According to HSE06, KCuZrTe₃ [Cmcm] has a formation enthalpy of -0.96 eV per atom.

At the HSE06 level, NaCuSnSe₂ [P3m1] shows a formation enthalpy of -0.60 eV per atom.

At the PBE level, MoO₂Cl₂ [Pnma] shows a formation enthalpy of -1.50 eV per atom. Experiment gives MoO2Cl2 (phase not stated) a formation enthalpy of -717.1 kJ/mol (298 K).

According to r²SCAN, Cs₃RbSn₄ [R3m] has a formation enthalpy of -0.24 eV per atom.

According to r2SCAN+U, CaLaFeO₄ [P4/nmm] has a formation enthalpy of -2.92 eV per atom.

According to r²SCAN, Mg₂Ni₃Be [P6₃/mmc] has a formation enthalpy of -0.22 eV per atom.

According to r2SCAN+U+rVV10, lepidocrocite (FeO(OH)) [Cmc2₁] has a formation enthalpy of -1.46 eV per atom. Experiment gives it a formation enthalpy of -549.6 kJ/mol, or -1.424 eV per atom (at 298 K, by acid-solution calorimetry).

At the r2SCAN+D4 level, P4O10 [I-43m] shows a formation enthalpy of -2.08 eV per atom. Measurements on P4O10 (phase not stated) find a formation enthalpy of -2984 kJ/mol, or -2.209 eV/atom (298 K, relative to white P).